Computed values

Task: estimate the r²SCAN result for B2 TiFe.
Answer: α²F-weighted log-average phonon energy from r2SCAN 28.7 meV and λ⟨ω²⟩ 97 meV²

Task: estimate the r²SCAN result for ordered Mg2.5Hg1.5Ga (P4/mmm).
Answer: V/N 20 Å³ per atom

Task: estimate the r2SCAN+rVV10 result for Y3ThC4Cl4 (Cm).
Answer: ΔEf -1.5 eV/atom

Task: estimate the DD-RSH-CAM with spin-orbit coupling result for delafossite AgGaO2 (R-3m).
Answer: calculated band gap Eg 2.6 eV
Measurements on it find a band gap of 2.5 eV (3-layer polytype, powder, diffuse reflectance).

Q: What does Boltzmann equation in PET-MAD, on a structure that the potential relaxed and DFT didn't give for Sc2AlBO6 (P2_1/m) (temperature: 300)?
A: The fractional contribution of the wave-like channel to κph at T = 300 K from the BTE using a machine-learning potential (MLP) is 3 %, the 4-phonon scattering normalised by total scattering for heat-transporting modes at 300 K (phonon Boltzmann equation, MLFF) is 4 % and the MLIP-BTE mean free path Λ50 at 50% thermal conductivity accumulation at 300 K is 32.3 nm.

Task: estimate the r2SCAN+rVV10 result for In2Sn2Te3 (R-3m).
Answer: ΔEf -0.3 eV/atom

Task: estimate the HSE06 result for Sn3SiO8 (Cmmm).
Answer: net spin moment 0.0 μ_B/atom

Task: estimate the r²SCAN result for SnS (P2_13).
Answer: calculated density 4.53 g cm⁻³ and cohesive energy per atom 3.56 eV/atom
As measured, SnS (Pnma) has a density of 5.08 g/cm³ (288 to 298 K) and a cohesive energy of 682 kJ/mol, or 3.53 eV per atom (heats of formation).

Q: What does r2SCAN+rVV10 give for KH4ClF4 (P2)?
A: The V/N is 15 Å³ per atom.

Task: estimate the r2SCAN+rVV10 result for RhSeCl (P6_3mc).
Answer: CBM effective mass 1.36 m_e

Q: What does r2SCAN+rVV10 give for CsZrI3 (P6_3/mmc)?
A: The calculated band gap Eg is 0.0 eV.

Task: estimate the r²SCAN result for Mg(SCN)2 (C2/m).
Answer: clamped-ion dielectric permittivity ε(∞) 3.19